DFT results

| Crystal | Space group | System | Functional | Calculated lowest direct band-gap energy E$_{dir}$ [eV] | experimental value |
|---|---|---|---|---|---|
| ordered GaP$_{0.5}$Sb$_{0.5}$(11-20) | P3m1 | 8.1 Å slab | r2SCAN meta-GGA | 1.534 | - |
| Sr$_2$TeBr$_2$ | P-3m1 | - | HSE06 hybrid DFT | 4.012 | - |
| rhombohedral BaBiO3 | R-3 | (11-20) surface, 9.3 Å film | HSEsol | 2.207 | - |
| In$_5$N$_2$PAs$_2$(100) | Imm2 | 7.8 Å slab | HSE06 hybrid DFT | 1.409 | - |
| PdAsS(001) | P2$_1$3 | 11.8 Å slab | HSE06 hybrid DFT | 0.461 | - |
| CrCa$_2$N$_3$(100) | P-1 | 9.4 Å slab | HSE06 hybrid DFT | 2.105 | - |
| CdPb$_2$Se$_3$(10-10) | P-3m1 | 7.3 Å slab | HSE06 hybrid DFT | 1.499 | - |
| Pb4Cd2Se5Te | P-3m1 | (10-10) surface, 11.0 Å film | DFT (PBEsol) | 0.771 | - |
| ordered Ga$_{0.4}$Al$_{0.6}$P(11-20) | R3m | 3.9 Å slab | r2SCAN meta-GGA | 2.571 | - |
| Ge$_5$S$_2$Se$_2$Te(11-20) | R3m | 3.9 Å slab | HSE06 hybrid DFT | 1.578 | - |
| SnS | I4/m | - | WC | 1.444 | SnS (orthorhombic puckered-layer (Pmcn), Pnma): smallest direct gap 1.28 eV (300 K, polarized reflection/transmission) |
| InGa3AlP5 | Imm2 | - | DFT (PBEsol) | 1.289 | - |
| AgNaC$_2$(110) | P4/mmm | 10.5 Å slab | HSE06 hybrid DFT | 3.171 | - |
| CuLi$_4$NCl$_2$(100) | Immm | 3.6 Å slab | HSEsol | 2.970 | - |
| Ga$_2$InBAs$_4$(010) | Cm | 9.8 Å slab | mBEEF | 1.105 | - |
| ScGeTaO$_6$(100) | P4$_2$nm | 4.6 Å slab | HSE06 hybrid DFT | 5.407 | - |